Computed values

double perovskite Ba2YSbO6 (space group Fm-3m) by derived from HSE06 and from the Bethe-Salpeter equation (on r2SCAN's bands) -> lowest singlet exciton energy (minimum HSE06 direct gap minus exciton binding energy) 5.27 eV
GaCdLi (space group No. 194) by r²SCAN -> flat-surface absorptance averaged over the solar spectrum 27 %, negative of the ratio of the real to the imaginary part of the permittivity at 300 nm 2.00, reflectance at 300 nm 76 %, light transmittance τv of a layer of thickness 10 nm under daylight illumination 18 %
Mn3SeS2 (space group No. 71) by r2SCAN+rVV10 -> ΔHf -1.02 eV/atom
Tm2S3 (space group Pnma) by HSE06 (remark: 4f levels left out) -> calculated smallest direct gap 1.41 eV
Au2YCa (space group No. 225) by r²SCAN -> width of the energy window where the principal components of Re ε differ in sign 0.00 eV, chroma C* 19, L* 69, colour coordinate a* 18, b* value 7, lowest plasma energy ħω_p over all polarisations 6.19 eV
AlScO3 (space group No. 161) by r²SCAN (remark: without LO-TO splitting) -> highest Γ-point phonon frequency 719 1/cm
Na2Li3Hg2Bi5 (space group I4mm) by r2SCAN+rVV10 -> theoretical density 8.29 g cm⁻³, energy relative to the most stable decomposition products 27 meV atom⁻¹, E_coh per atom 2.09 eV/atom, DOS(EF) 0.29 per eV per atom
MoZnO4 (space group No. 13) by r2SCAN+rVV10 -> volume 10.8 Å^3/atom; vs experiment: MoZnO4 (P-1): volume = 14.27 Å³/atom (diffraction)
HfLuLiTe4 (space group No. 10) by r²SCAN -> ΔHf -1.24 eV/atom
AlZnNiSc (space group No. 216) by r²SCAN -> r2SCAN square-wire resistivity ρ (w = 8 nm, T = 300 K) 34.9 μΩ·cm
PaBa2SbO6 (space group No. 146) by r²SCAN -> calculated Eg 2.24 eV
BaAs3 (space group No. 12) by r2SCAN+rVV10 -> magnetization M 0.00 μB per atom
SiAsH (space group No. 62) by HSE06+D3 -> calculated Eg 2.30 eV
Th4GeAs3 (space group No. 221) by r²SCAN -> r2SCAN square-wire resistivity ρ (w = 8 nm, T = 300 K) 30.4 μΩ·cm
Li2Te (space group F-43m) by HSE06 -> calculated Eg 2.95 eV
FeCaLiAs2 (space group No. 14), double counting: fixed, kelvin: 600 by PBEsol+DMFT at 600 K with a fixed double counting, paramagnetic -> largest long-lived local moment of the paramagnet along a single axis from dynamical mean-field theory 2.3 μ_B, maximum root-mean-square z component of the instantaneous local moment in DMFT 2.68 μ_B
Sr2IrSiC6 (space group P-6m2) by r²SCAN -> magnetization M 0.00 μB per atom
Sn3Ni4Zr4Sb (space group No. 215) by anisotropic Eliashberg theory in r2SCAN -> anisotropic Eliashberg Tc (r2SCAN) 0.0 K
RaGaReN4 (space group I-4) by HSE06 -> calculated smallest direct gap 3.51 eV
Zn3Li2H (space group No. 164) by r²SCAN -> volume 12.1 Å^3/atom
GeSi (space group P-6m2) by r²SCAN -> theoretical density 3.92 g cm⁻³, energy relative to the most stable decomposition products 24 meV atom⁻¹, E_coh per atom 4.25 eV/atom
CdNa2Se2 (space group No. 122) by r2SCAN+rVV10 -> volume 25.5 Å^3/atom
3R-CrAgO2 by r2SCAN+U -> volume 12.0 Å^3/atom; vs experiment: volume = 11.90 Å³/atom (diffraction)
RbAlBr3 (space group P21/c) by r²SCAN -> theoretical density 3.12 g cm⁻³, energy relative to the most stable decomposition products 27 meV atom⁻¹, E_coh per atom 3.19 eV/atom
AlKSiTe4 (space group No. 125) by r2SCAN+rVV10 -> ΔHf -0.58 eV/atom
Y2PSe (space group R-3m) by phonons alone in r2SCAN, at 300 K -> electron MFP at room temperature from r²SCAN 10.1 nm
Na3SbSeS3 (space group No. 160) by HSE06 -> calculated smallest direct gap 2.81 eV
AlLaSr2O5 (space group No. 33) by r²SCAN -> magnetization M 0.00 μB per atom
Be2P2S6 (space group No. 2) by G0W0@r2SCAN -> calculated smallest direct gap from G0W0 with spin-orbit coupling 3.64 eV, calculated offset of the smallest direct gap above the band gap in G0W0 with SOC 0.24 eV
Cr2ZnHgO8 (space group No. 2) by r2SCAN+rVV10 -> volume 13.4 Å^3/atom
K4Cs3I (space group No. 166) by r²SCAN -> theoretical density 1.53 g cm⁻³, energy relative to the most stable decomposition products 68 meV atom⁻¹, E_coh per atom 1.21 eV/atom, DOS(EF) 0.78 per eV per atom
CaSrIBr3 (space group No. 4) by r2SCAN+rVV10 -> calculated Eg 4.41 eV